{"compound": "Ca2Zn3In", "space_group": "Cm", "system": "Ag substituting for In, 1 in 4", "method": "PET-MAD-S 1.6 (machine-learned potential)", "substitution energy [eV]": 0.44}
{"compound": "trigonal Y2Sc3InN6", "space_group": "P3m1, trigonal", "method": "B1WC", "theoretical widest gap near the Fermi level [eV]": 1.366, "theoretical gap between filled and empty levels [eV]": 1.366}
{"compound": "tetragonal WPt6Zn", "space_group": "P4/mmm, tetragonal", "method": "vdW-DF3-opt2", "density of states within about 0.4 eV of the Fermi level [states/eV per atom]": 0.579}
{"compound": "trigonal Fe4Co(10-10) surface", "space_group": "P-3m1, trigonal", "system": "8.4 Å slab", "method": "MACE-MPA-0 (machine-learned potential)", "surface energy [J/m2]": 2.12}
{"compound": "tetragonal TiAg2", "space_group": "P4/nmm, tetragonal", "method": "OFR2", "theoretical band gap [eV]": 0.00}
{"compound": "Cu", "space_group": "Fm-3m", "system": "Bi substituting for Cu, 1 in 27", "method": "N12", "remark": "doubtful", "substitution energy [eV]": 1.22}
{"compound": "tetragonal Ag5Al", "space_group": "P4/mmm, tetragonal", "system": "neutral Ag on the Al site, 24-site supercell, μ_Ag at the Ag-rich limit", "method": "DFT-PBEsol", "defect formation energy [eV]": -0.07}
{"compound": "monoclinic Ta2NiSi2", "space_group": "C2/m, monoclinic", "method": "DFT-HSE06", "theoretical band gap [eV]": 0.00}
{"compound": "rhombohedral Cd3Zn2S2Se3(11-20) surface", "space_group": "R3m, rhombohedral", "system": "4.1 Å slab", "method": "DFT-PBEsol", "ionization energy [eV]": 5.88}
{"compound": "triclinic barium bismuthate", "space_group": "P-1, triclinic", "system": "Sb replacing Bi (site 2 of 2), 1 out of 6", "method": "DFT (LDA)", "remark": "doubtful: it includes the strain energy of another functional's geometry", "substitution energy [eV]": -2.30}
{"compound": "orthorhombic TlO4Cl", "space_group": "Pnma", "system": "(100) surface, 9.3 Å film", "method": "DFT-HSE06", "ionization energy [eV]": 8.30}
{"compound": "monoclinic Rb2IrO2F4(110) surface", "space_group": "C2/m, monoclinic", "system": "10.3 Å slab", "method": "DFT-HSE06", "remark": "doubtful: the cells may be in different spin or electronic states, so their differences needn't come from the stated change", "largest spin moment on one atom [μB]": 0.435}
{"compound": "rhombohedral MgLaPd4In2", "space_group": "R-3m, rhombohedral", "system": "Cd replacing Mg, 1 out of 4", "method": "DFT-HSE06", "substitution energy [eV]": 0.80}
{"compound": "monoclinic BeSb2", "space_group": "C2/c, monoclinic", "method": "DFT-r2SCAN", "lattice constant a [Å]": 11.92, "lattice constant b [Å]": 11.92, "lattice constant c [Å]": 9.320}
{"compound": "TaMn2Ge", "space_group": "Fm-3m", "system": "(110) surface, 10.4 Å film", "method": "DFT-PBEsol", "net moment [μB/atom]": 0.46}
{"compound": "tetragonal TiMn2Pt", "space_group": "P4/mmm, tetragonal", "system": "Mo replacing Ti, 1 out of 8", "method": "DFT-r2SCAN", "lattice constant a [Å]": 3.876, "lattice constant c [Å]": 3.915, "mean distance from the doped site to its 12 nearest neighbours [Å]": 2.745, "change in volume per atom [%]": -0.336}
{"compound": "orthorhombic Ga3Al2P5(100) surface", "space_group": "Imm2, orthorhombic", "system": "5.8 Å slab", "method": "HISS", "ionization energy [eV]": 6.25}
{"compound": "monoclinic Na5InS4", "space_group": "P21/m, monoclinic", "method": "DFT-HSE06", "lattice constant a [Å]": 6.837, "lattice constant b [Å]": 8.760, "lattice constant c [Å]": 7.848, "density [g/cm³]": 2.530, "mean distance to the nearest neighbour [Å]": 2.626, "β of the conventional cell [°]": 91.32}
{"compound": "TlNbOBr4", "space_group": "C2", "method": "r²SCAN+rVV10", "lattice constant a [Å]": 13.06, "lattice constant b [Å]": 3.971, "lattice constant c [Å]": 7.655, "density [g/cm³]": 5.554, "mean distance to the nearest neighbour [Å]": 2.439, "β of the conventional cell [°]": 107.6, "experiment": "a = 13.049, b = 4.027, c = 7.706 Å (crystal structure determination, on the paper's own axes)"}
{"compound": "MgCd2S3", "space_group": "Cmc21", "method": "HSE12s", "theoretical band gap [eV]": 3.01}
{"compound": "YScO4", "space_group": "Cm", "method": "DFT-r2SCAN", "onset of strong absorption (10 per μm) [eV]": 4.683, "reflectance at 589 nm [%]": 12.72, "refractive index at 589 nm": 2.108, "extinction coefficient at 589 nm": 0.000, "refractive index at 193 nm": 2.533, "extinction coefficient at 193 nm": 0.764}
{"compound": "monoclinic Ti2MnSe3S3", "space_group": "Cm, monoclinic", "method": "DFT-HSE06", "net moment [μB/atom]": 0.33}
{"compound": "orthorhombic Ta5Nb3W8", "space_group": "Cmm2, orthorhombic", "system": "Hf replacing Ta (site 5 of 5), dopant: Hf, 20%", "method": "DFT-r2SCAN", "lattice constant a [Å]": 3.233, "lattice constant b [Å]": 4.606, "lattice constant c [Å]": 36.41, "mean distance from the doped site to its 8 nearest neighbours [Å]": 2.848, "change in volume per atom [%]": 0.997}
{"compound": "TaMoReS6", "system": "freestanding sheet", "method": "DFT (LDA)", "electron affinity [eV]": 4.75}
{"compound": "trigonal In2AlN3(11-20) surface", "space_group": "P-3m1, trigonal", "system": "7.9 Å slab", "method": "HISS", "ionization energy [eV]": 5.05}
{"compound": "tetragonal SrRh2B2N", "space_group": "I4/mmm, tetragonal", "system": "K replacing Sr, 1 out of 5", "method": "PET-MAD-S 1.6 (machine-learned potential)", "substitution energy [eV]": 2.53}
{"compound": "orthorhombic Sc3NiZn2(010) surface", "space_group": "Cmmm, orthorhombic", "system": "13.7 Å slab", "method": "rVV10", "work function [eV]": 4.10}
{"compound": "tetragonal Ga2PAs", "space_group": "P-4m2, tetragonal", "system": "neutral Ga on the As site, vs. pure elements, 32 atoms/cell", "method": "DFT (LDA)", "remark": "doubtful: it includes the strain energy of another functional's geometry", "defect formation energy [eV]": 1.82}
{"compound": "URuGa", "space_group": "P31m", "system": "neutral Ru vacancy (next to 3 Ga and 6 U), 27-atom cell, from the pure elements", "method": "MACE-MPA-0 (machine-learned potential)", "defect formation energy [eV]": 1.60}
{"compound": "tetragonal ScTi2Co3", "space_group": "P4/mmm, tetragonal", "system": "neutral Co on the Ti site, vs. pure elements, 24 atoms/cell", "method": "DFT-PBEsol", "defect formation energy [eV]": 1.48}
{"compound": "NbRu5Al4", "space_group": "P4/mmm", "method": "DFT-PBEsol", "remark": "without LO-TO splitting", "top optical phonon [cm-1]": 356}
{"compound": "orthorhombic TaNb2Mo3", "space_group": "Pmma, orthorhombic", "method": "DFT-r2SCAN", "density of states within about 0.4 eV of the Fermi level [states/eV per atom]": 0.721}